HfMnAu4 (space group P4/mmm, #123) / r2SCAN meta-GGA / modulus of elasticity in shear: 44.8 GPa / elastic modulus (E): 122 GPa / Poisson's ratio (μ): 0.36 / ρ_calc: 16 g/cm^3 / hydrostatic bulk modulus: 148 GPa / universal anisotropy index A^U: 2.8
SrCaNi4Si2 (space group P-6m2) / r2SCAN meta-GGA / modulus of elasticity in shear: 40.3 GPa / elastic modulus (E): 105 GPa / Poisson's ratio (μ): 0.30 / ρ_calc: 4.96 g/cm^3 / hydrostatic bulk modulus: 83.5 GPa / universal anisotropy index A^U: 2.2
C8H7O2RbTe (space group P21/c, #14) / r2SCAN+rVV10 / modulus of elasticity in shear: 6.2 GPa / elastic modulus (E): 16.1 GPa / Poisson's ratio (μ): 0.30 / ρ_calc: 2.42 g/cm^3 / hydrostatic bulk modulus: 12.7 GPa / universal anisotropy index A^U: 1.0
Ba4WN4Cl2 (space group P21/m, #11) / r2SCAN+rVV10 / modulus of elasticity in shear: 17.0 GPa / elastic modulus (E): 43.6 GPa / Poisson's ratio (μ): 0.28 / ρ_calc: 5.24 g/cm^3 / hydrostatic bulk modulus: 27.2 GPa / universal anisotropy index A^U: 2.4
DyRu2P2 (space group I4/mmm) / r2SCAN meta-GGA / modulus of elasticity in shear: 109 GPa / elastic modulus (E): 272 GPa / Poisson's ratio (μ): 0.24 / ρ_calc: 9.16 g/cm^3 / hydrostatic bulk modulus: 175 GPa / universal anisotropy index A^U: 0.25
NaGaSiO4 (space group P63, #173) / r2SCAN meta-GGA / modulus of elasticity in shear: 35.1 GPa / elastic modulus (E): 86.6 GPa / Poisson's ratio (μ): 0.23 / ρ_calc: 3.39 g/cm^3 / hydrostatic bulk modulus: 52.8 GPa / universal anisotropy index A^U: 0.18
Zr4MoPt (space group F-43m, #216) / r2SCAN meta-GGA / modulus of elasticity in shear: 38.5 GPa / elastic modulus (E): 105 GPa / Poisson's ratio (μ): 0.37 / ρ_calc: 8.53 g/cm^3 / hydrostatic bulk modulus: 132 GPa / universal anisotropy index A^U: 0.08
La2Pd4Ga3Si (space group P-4m2, #115) / r2SCAN meta-GGA / modulus of elasticity in shear: 23.6 GPa / elastic modulus (E): 66.1 GPa / Poisson's ratio (μ): 0.40 / ρ_calc: 8.08 g/cm^3 / hydrostatic bulk modulus: 111 GPa / universal anisotropy index A^U: 3.0
La10Sn4O3 (space group I4/mmm) / r2SCAN meta-GGA / modulus of elasticity in shear: 32.0 GPa / elastic modulus (E): 83.2 GPa / Poisson's ratio (μ): 0.30 / ρ_calc: 6.80 g/cm^3 / hydrostatic bulk modulus: 68.4 GPa / universal anisotropy index A^U: 0.20
Li4MnSn2Se7 (space group Cc, #9) / r2SCAN+rVV10 / modulus of elasticity in shear: 13.1 GPa / elastic modulus (E): 34.7 GPa / Poisson's ratio (μ): 0.33 / ρ_calc: 4.12 g/cm^3 / hydrostatic bulk modulus: 33.0 GPa / universal anisotropy index A^U: 0.20 [observed: density = 4.132 g/cm³ (monoclinic, 100 K, X-ray density)]
Ti2CrIr (space group P4/mmm, #123) / r2SCAN meta-GGA / modulus of elasticity in shear: 105 GPa / elastic modulus (E): 264 GPa / Poisson's ratio (μ): 0.26 / ρ_calc: 9.80 g/cm^3 / hydrostatic bulk modulus: 187 GPa / universal anisotropy index A^U: 0.01
HfCr6Ge6 (space group Amm2, #38) / r2SCAN meta-GGA / modulus of elasticity in shear: 88.5 GPa / elastic modulus (E): 200 GPa / Poisson's ratio (μ): 0.13 / ρ_calc: 7.92 g/cm^3 / hydrostatic bulk modulus: 87.9 GPa / universal anisotropy index A^U: 0.13
Zr3Rh2PdZn3 (space group P-62m, #189) / r2SCAN meta-GGA / modulus of elasticity in shear: 42.7 GPa / elastic modulus (E): 117 GPa / Poisson's ratio (μ): 0.37 / ρ_calc: 8.54 g/cm^3 / hydrostatic bulk modulus: 147 GPa / universal anisotropy index A^U: 0.55
quartz-type BPO4 (space group P3121, #152) / r2SCAN meta-GGA / modulus of elasticity in shear: 88.7 GPa / elastic modulus (E): 203 GPa / Poisson's ratio (μ): 0.15 / ρ_calc: 3.05 g/cm^3 / hydrostatic bulk modulus: 94.2 GPa / universal anisotropy index A^U: 0.42 [observed: density = 3.069 g/cm³ (quartz type, X-ray density); BPO4 (I-4): bulk modulus = 56 GPa (powder, high-pressure X-ray diffraction)]
CaMg5Cu2 (space group Immm, #71) / r2SCAN meta-GGA / modulus of elasticity in shear: 20.5 GPa / elastic modulus (E): 53.1 GPa / Poisson's ratio (μ): 0.30 / ρ_calc: 2.78 g/cm^3 / hydrostatic bulk modulus: 43.4 GPa / universal anisotropy index A^U: 2.1
USb (space group R-3m, #166) / r2SCAN+rVV10 / modulus of elasticity in shear: 34.3 GPa / elastic modulus (E): 87.1 GPa / Poisson's ratio (μ): 0.27 / ρ_calc: 9.64 g/cm^3 / hydrostatic bulk modulus: 61.1 GPa / universal anisotropy index A^U: 3.1 [observed: USb (Fm-3m): bulk modulus = 73 GPa; USb (NaCl type, Fm-3m): density = 9.98 g/cm³]